DFT results

- GeSi9C2 in Pmm2, +1.6% uniaxial strain along [100]: r2SCAN volume 17 Å³/atom
- Bi₂Te₃ in R3̄c: r2SCAN volume 38 Å³/atom [observed: Bi2Te3 (R-3m): volume 33.95 Å³/atom (diffraction)]
- Ga5Al3N6As2 in P3m1: HSEsol volume 13 Å³/atom
- MnSnF6 in P-1: HISS volume 16 Å³/atom [observed: MnSnF6 (R-3): volume 14.93 Å³/atom (diffraction)]
- Ba₂NiGe in Cm: PET-OMat-S (machine-learned potential) volume 36 Å³/atom
- AgCdInS₃ in Cm: PET-OMat-S (machine-learned potential) volume 26 Å³/atom
- AuGaTe₂ in I4̄2d, +2.4% uniaxial deformation along [110]: PBEsol volume 30 Å³/atom
- BaAuZn₂Si in I4mm: vdW-DF3-opt2 volume 21 Å³/atom
- Pb₃Cd₂S₅ in R3̄m: PET-OMAD-S (machine-learned potential) volume 23 Å³/atom
- Bi2AsPSe8 in P1: rVV10 volume 29 Å³/atom
- ScZr2Al in I4/mmm: PBEsol volume 20 Å³/atom
- AlZr3 in P63/mmc: r²SCAN+SOC volume 21 Å³/atom [observed: AlZr3 (Pm-3m): volume 21.18 Å³/atom (diffraction)]
- NbMoRuPt in Ama2: PBEsol volume 15 Å³/atom
- Ta₂CrIr in P4/mmm: BLYP volume 16 Å³/atom
- K₂PdSe₂ in Immm: optB86b-vdW volume 27 Å³/atom
- Ba₂OsBiO₆ in R3̄, pressurized to 3 GPa: AM05 (remark: not the ground state) volume 15 Å³/atom
- La2CCl in R-3m: MACE-MPA-0 (machine-learned potential) volume 24 Å³/atom [observed: volume 23.54 Å³/atom (diffraction)]
- CuAuMg6Zn4 in Imm2: r2SCAN volume 17 Å³/atom
- Zr3Ti6CN2 in C2/m: SCAN+rVV10 volume 15 Å³/atom
- WZnAl₂ in I4̄m2: mBEEF volume 14 Å³/atom
- ScPt6In in P4/mmm: BEEF-vdW volume 17 Å³/atom
- SrCaLa₄In₂N₂ in I4/mmm, +1.2% uniaxial deformation along [110]: PBEsol volume 26 Å³/atom
- HgZn₄Te₅ in I4̄m2: r²SCAN+SOC volume 30 Å³/atom
- AgCdAlSe3 in Cm: LDA volume 25 Å³/atom